Compound, Symmetry, Theory, Theoretical energy gap [eV], measured
alpha′-Ga2S3, Cc, vdW-DF3-opt2, 1.62, "band gap = 3.05 eV (monoclinic, single crystal, 300 K, thermoreflectance)"